DFT results

α-ZnP2 (P43212); HISS; theoretical VBM–CBM gap: 2.48 eV [experimental value: band gap = 2.1 eV (single crystal, indirect gap)]
La2Rh4FeNiB2 (I4/mmm); DFT-PBEsol; N(E) within ~0.2 eV of EF: 0.521 states/eV per atom; spin polarisation of the electronic states near the Fermi level: -82.35 %; VRH shear modulus G: 63.74 GPa; E_VRH: 170.0 GPa; C11: 255.7 GPa; C12: 153.5 GPa
CaMg2Hg2 (I4/mmm, no. 139); DFT-PBEsol; cell volume per atom: 24.3 Å³ per atom
ordered BaMg0.5Cd0.5ZnSe3 (C2/m, no. 12); DFT-PBEsol; theoretical VBM–CBM gap: 1.86 eV
Nb4Mo (I4/m, no. 87), +1% biaxial strain in the (001) plane; AM05; N(E) within ~0.2 eV of EF: 1.093 states/eV per atom; ΔE vs. the undeformed cell: 2.599 meV/atom; ⟨σ∥⟩ (tension positive): 2.747 GPa
IBr3 (P-1, no. 2), at 3 GPa; HSE06+D3; theoretical direct gap Eg,dir: 1.878 eV
CsCuSe (Cmcm); optPBE-vdW; cell volume per atom: 37.4 Å³ per atom
TaRh2 (Cmcm); DFT (r2SCAN); cell volume per atom: 15.1 Å³ per atom
MgVO3 (Cmcm), -0.8% biaxial strain in the (100) plane; hybrid DFT (HSE06); longest V–neighbour distance in the first coordination sphere: 1.630 Å; strain perpendicular to the (100) plane: 0.396 %
CaSn2Sb (P4/mmm, no. 123), -1.5% biaxial strain in the (001) plane; DFT-PBEsol (remark: doubtful); average electron speed at the Fermi level: 7.401 10⁵ m/s; ΔE vs. the undeformed cell: 3.702 meV/atom
Mg4Cl3FAt4 (I-42m, no. 121); HSE06+D3; unit-cell parameter a: 5.947 Å; unit cell dimension c: 18.84 Å; ρ_calc: 5.295 g/cc; average nearest-neighbor distance ⟨dNN⟩: 2.605 Å
LaScAu2Ga2 (C2/m); hybrid DFT (HSE06); theoretical VBM–CBM gap: 0.00 eV
ZrSnBr8 (P2, no. 3); HSE06+D3; cell volume per atom: 34.8 Å³ per atom
Na3Au2I (P4/mmm, no. 123); N12-SX; theoretical VBM–CBM gap: 0.00 eV
ordered Ba0.25Sr0.5Ca0.25Se (Cmmm, no. 65); DFT (r2SCAN); total (electronic + ionic) dielectric constant: 11.2
YMnRuSi2 (I-4m2, no. 119); hybrid DFT (HSE06); theoretical VBM–CBM gap: 0.00 eV
ordered Al1.5Ga0.5STe2 (P1, no. 1); DFT (r2SCAN); electron band mass: 0.38 m_0
ZnInF5 (C2/c); DFT (LDA) (remark: doubtful: it includes the strain energy of another functional's geometry); formation energy per atom: -2.58 eV per atom
Ti2ZrNi4Sb4 (I-42m, no. 121); DD-r2SCANH+SOC; theoretical direct gap Eg,dir: 1.359 eV
MoAu5 (P2/m); PBEsol+DMFT; maximum dynamically screened moment of a d shell in the paramagnetic state: 2.472 Bohr magnetons; largest instantaneous d-shell moment m_inst: 2.954 Bohr magnetons
ordered Cd0.5Hg0.5S0.5Te0.5 (Pmm2, no. 25), -0.8% biaxial strain in the (001) plane; DFT (r2SCAN); cell volume per atom: 30.0 Å³ per atom
Ba2YO4 (I4/mmm, no. 139), on the lattice of Ba2InO4; DFT-PBEsol; theoretical VBM–CBM gap: 0.00 eV
SrGeAs2O8 (C2/m, no. 12); vdW-DF3-opt1; cell volume per atom: 13.1 Å³ per atom
AgInI4 (I-4, no. 82), at 3 GPa; rev-vdW-DF2; theoretical VBM–CBM gap: 1.56 eV